HSE06+D3 gives Zr2Se3Te (Cm) an average interlayer spacing of 6.501 Å.
PBEsol gives Pt3Co (P4/mmm) (remark: without LO-TO splitting) an ω_max(Γ) of 254 1/cm.
SevenNet-0 (machine-learned potential) gives Zn2LaAs2(10-11) surface (P-3m1) (film 9.7 angstroms in thickness) a surface formation energy of 0.39 J/m^2.
r²SCAN gives ZnAg4Sc5(110) surface (P4/mmm) (film 4.8 angstroms in thickness) an electron work function of 3.67 eV.
In the lab, CoB (Pnma) shows a volume of 7.86 Å³/atom (diffraction). r²SCAN gives CoB (Cmcm) a V/N of 7.6 Å3/atom.
PBEsol predicts that Al3Fe2(001) surface (I4/mmm) (film 7.1 angstroms in thickness) has a net magnetization of 0.00 μB per atom.
HSE06 gives Ni7Pt2Co2(100) surface (C2/m) (film 11.4 angstroms in thickness) a net magnetization of 1.03 μB per atom.
HSEsol predicts that the (10-10) surface of La6RhCo2 (P-31m) (12.1 Å film) has an electron work function of 2.77 eV.